1. CaPtSi<sub>3</sub> (I4mm): r²SCAN electron phonon coupling lambda 0.51, three lowest branches share of lambda 27 %, superconducting temperature 1.7 K, superconducting temperature anisotropic 1.8 K, superconducting temperature by McMillan's formula 2.0 K, superconducting temperature by Allen and Dynes formula 2.0 K; vs measured: superconducting temperature = 2.3 K (from the heat capacity's onset, on a polycrystal with impurity phases)
2. D024 ZrPd3 (P63/mmc): r²SCAN electron phonon coupling lambda 0.12, three lowest branches share of lambda 11 %, superconducting temperature 0.00 K, superconducting temperature anisotropic 0.00 K, Sommerfeld coefficient with phonon enhancement 2.1 mJ/(K² mol of formula units), states of both spins at Fermi level 0.20 per eV per atom
3. WCoP<sub>2</sub> (P6<sub>3</sub>/mmc): r²SCAN electron phonon coupling lambda 0.45, three lowest branches share of lambda 32 %, superconducting temperature 0.96 K, superconducting temperature anisotropic 1.2 K, superconducting temperature by McMillan's formula 1.1 K, superconducting temperature by Allen and Dynes formula 1.1 K
4. Sm2InGe2 (P4/mbm): r²SCAN electron phonon coupling lambda 0.54, three lowest branches share of lambda 20 %, superconducting temperature without 4f moments 1.2 K, superconducting temperature anisotropic without 4f moments 1.4 K, superconducting temperature by McMillan's formula without 4f moments 1.3 K, superconducting temperature by Allen and Dynes formula without 4f moments 1.4 K